{"compound": "orthorhombic CaZrO3", "space_group": "Pnma", "method": "HSE06+D3", "mean atomic volume [Å3/atom]": 13, "expt.": "volume 12.87 Å³/atom (diffraction)"}
{"compound": "B1 RbH", "method": "vdW-DF3-opt2", "mean atomic volume [Å3/atom]": 26, "expt.": "volume 27.35 Å³/atom (298 K, diffraction)"}
{"compound": "CsB3O5", "space_group": "P212121", "method": "PBE+D3", "mean atomic volume [Å3/atom]": 14, "expt.": "volume 13.49 Å³/atom (diffraction)"}
{"compound": "NbMn2", "space_group": "P63/mmc", "method": "revPBE", "mean atomic volume [Å3/atom]": 14}